Simulation summary

Task: estimate the PET-MAD-S 1.6 (machine-learned potential) result for cubic BeHg3S4 (No. 215).
Answer: volume per atom 22.5 Å³ per atom

Task: estimate the PET-OMAD-S (machine-learned potential) result for rhombohedral Ga2Al5N4Bi3 (No. 160).
Answer: volume per atom 17.2 Å³ per atom

Q: What does GGA-PBEsol give for monoclinic PtPdSi2 (No. 11) (-3% biaxial strain parallel to (100))?
A: The volume per atom is 14.3 Å³ per atom.

Q: What does MACE-MPA-0 (machine-learned potential) give for LiBa2CuO4 (P4/mmm)?
A: The volume per atom is 15.9 Å³ per atom.

Q: What does HSE06 hybrid DFT give for CuAlSe2 (P63/mmc)?
A: The volume per atom is 22.0 Å³ per atom.
As measured, CuAlSe2 (I-42d) has a volume of 21.54 Å³/atom (diffraction).

Task: estimate the r2SCAN meta-GGA result for trigonal NbMo2SiC4 (No. 156) (P3m1 configuration, 40% heteroatomic pairs).
Answer: volume per atom 12.5 Å³ per atom

Q: What does HSE06 hybrid DFT give for monoclinic IrNiCu2 (No. 12)?
A: The volume per atom is 12.1 Å³ per atom.

Q: What does rVV10 give for InBi4Se7 (P-3m1) (-2% biaxial strain in the (0001) plane)?
A: The volume per atom is 29.0 Å³ per atom.

Task: estimate the HSE06 hybrid DFT result for trigonal Sc6AsN5 (No. 157) (+0.5% biaxial strain parallel to (0001)).
Answer: volume per atom 15.8 Å³ per atom

Task: estimate the PET-OMat-S (machine-learned potential) result for orthorhombic Ta3B4 (No. 71) (uniaxial strain ε = +1.5% along [001]).
Answer: volume per atom 10.5 Å³ per atom
Experimentally, unstrained Ta3B4 (Immm) has a volume of 10.30 Å³/atom (diffraction).

Q: What does PET-OMat-S (machine-learned potential) give for YZrNO2 (I212121) (at 8 GPa)?
A: The volume per atom is 12.9 Å³ per atom.

Q: What does r²SCAN+rVV10 give for rhombohedral Ag3TeO3F3 (No. 146)?
A: The volume per atom is 13.7 Å³ per atom.

Q: What does r2SCAN meta-GGA give for tetragonal CoNiAgAl3 (No. 139) (I4/mmm configuration, 100% heteroatomic pairs)?
A: The volume per atom is 13.1 Å³ per atom.

Q: What does PET-OMAD-S (machine-learned potential) give for MgCdZn2S4 (R3m) (-1.5% biaxial strain in the (0001) plane)?
A: The volume per atom is 21.0 Å³ per atom.

Task: estimate the GGA-PBEsol result for trigonal CsSnBiBr6 (No. 163).
Answer: volume per atom 42.8 Å³ per atom

Task: estimate the r2SCAN meta-GGA result for tetragonal PbGe2SeTe2 (No. 139).
Answer: volume per atom 27.7 Å³ per atom

Q: What does HSE06+D3 give for C18H12IN3O3 (P-1)?
A: The volume per atom is 10.8 Å³ per atom.

Q: What does r2SCAN meta-GGA give for orthorhombic Cd2SnGeAs4 (No. 42)?
A: The volume per atom is 26.9 Å³ per atom.

Q: What does optB88-vdW give for trigonal SnReS4 (No. 156)?
A: The volume per atom is 20.8 Å³ per atom.

Q: What does r2SCAN meta-GGA give for orthorhombic YAlGeO5 (No. 55)?
A: The volume per atom is 10.6 Å³ per atom.

Task: estimate the r2SCAN meta-GGA result for trigonal TaMoCN (No. 156) (P3m1 configuration, 19% heteroatomic pairs).
Answer: volume per atom 10.7 Å³ per atom

Task: estimate the optB88-vdW result for orthorhombic Ru3Ga2B2 (No. 65).
Answer: volume per atom 11.8 Å³ per atom

Task: estimate the PET-OMat-S (machine-learned potential) result for monoclinic Cr2Hf2C3 (No. 12).
Answer: volume per atom 11.6 Å³ per atom

Task: estimate the MACE-MPA-0 (machine-learned potential) result for tetragonal La4In2O (No. 139).
Answer: volume per atom 29.5 Å³ per atom